DFT results

compound & space group & method & remark & result & experimental value \\
\hline
In₂HgTe₄ & I-42m & r²SCAN & - & heat of formation -0.41 eV/atom & - \\
rock salt EuO & - & RPBE & - & incompressibility 86 GPa & bulk modulus 110 GPa \\
zircon-type TbPO₄ & - & LAK & - & elastic tensor component C33 373 GPa; elastic tensor component C44 71.7 GPa; elastic tensor component C66 17.0 GPa & - \\
schafarzikite (FeSb₂O₄) & - & vdW-DF2 & without LO-TO splitting & maximum zone-center phonon frequency (no LO-TO splitting) 632 1/cm & highest zone-centre phonon 709 cm⁻¹ (polarised Raman) \\
C11b CuHf₂ & - & MS2 & - & atomic volume 18.0 A^3/atom & volume 18.64 Å³/atom (diffraction) \\
La₂S₃ & Pnma & HSE06 & - & unit cell dimension a 7.595 Å; b-axis length 4.147 Å; c-axis lattice parameter 15.871 Å & a = 7.66, b = 4.22, c = 15.95 Å (diffraction, on the paper's own axes) \\
zircon-type VErO₄ & - & rVV10 & - & atomic volume 13.4 A^3/atom & volume 13.17 Å³/atom (diffraction) \\
zircon-type LuVO4 & I41/amd & r2SCAN+D4 & - & unit cell dimension a 6.998 Å; c-axis lattice parameter 6.206 Å & a = 7.024, c = 6.232 Å (zircon type) \\
CuLaOTe & P4/nmm & PBE0 & - & heat of formation -2.11 eV/atom & - \\
Mn₂BaP₂ & I4/mmm & HSE06+D3 & - & incompressibility 59 GPa & - \\
AlTi₂N MAX phase & - & optB88-vdW & - & longitudinal elastic wave velocity 8.50 km/s; shear-wave speed 5.20 km/s; Debye characteristic temperature 723 K & longitudinal speed of sound 8.553 km/s (polycrystal, resonant ultrasound spectroscopy), transverse speed of sound 5328 m/s (211 MAX phase), Debye temperature 692 K (211 MAX phase, calorimetric) \\
HgCl₂ & Pnma & HSE06 & - & atomic volume 31.9 A^3/atom & volume 27.37 Å³/atom (diffraction) \\
jacobsite (Fe₂MnO₄) & - & B3LYP & - & static dielectric constant κ 23.5 & static permittivity 9.3 (polycrystal, 298 K) \\
hcp Zr & - & PBE0 & - & unit cell dimension a 3.255 Å; c-axis lattice parameter 5.133 Å & a = 3.231, c = 5.148 Å \\
Be & P63/mmc & BEEF-vdW & - & shear modulus (isotropic average) 157 GPa; Young's modulus (isotropic average) 332 GPa; ν_iso 0.0573; elastic tensor component C11 305 GPa; elastic tensor component C12 32.0 GPa; elastic tensor component C13 11.9 GPa & shear modulus 141 GPa (293 K, low reliability), Young's modulus 287 GPa (298 K, I-70 grade), Poisson's ratio 0.05 (isotropic), C11 288.8 GPa (hcp, single crystal, 298 K, adiabatic), C12 26.7 GPa (hcp, single crystal), C13 14 GPa (hcp, single crystal) \\
marcasite-type FeSe2 & Pnnm & LAK, Reuss's bound, as under hydrostatic pressure & - & incompressibility 56 GPa & bulk modulus 121.6 GPa (marcasite type (ferroselite), single crystal, 298 K, second-order Birch-Murnaghan fit to 46 GPa, X-ray diffraction under pressure) \\